Calculated properties

SevenNet-0 (machine-learned potential) run on Ba2Zn3As2O2 [No. 139], using the Sr2Zn3As2O2 cell parameters (remark: without LO-TO splitting) finished: top optical phonon = 410 cm-1
PW91 run on monoclinic hafnium dioxide [No. 14], uniaxial strain ε = +2.4% along [010] finished: calculated smallest direct gap = 4.080 eV; vs experiment: unstrained HfO2 (monoclinic, P21/c): smallest direct gap 5.61 eV (powder, 300 K, diffuse reflectance)
DFT (PBE) run on CuPt-ordered Ga0.5Al0.5As, uniaxial strain ε = -4.5% along [0001] (remark: without LO-TO splitting) finished: top optical phonon = 370 cm-1
DFT (PBEsol) run on lanthanum yttrium lutetium oxide (La4YLuO9) [No. 8], -0.5% (100) biaxial strain finished: longest distance from Y to its first shell of neighbours = 2.243 Å, strain normal to the (100) plane = 0.586 %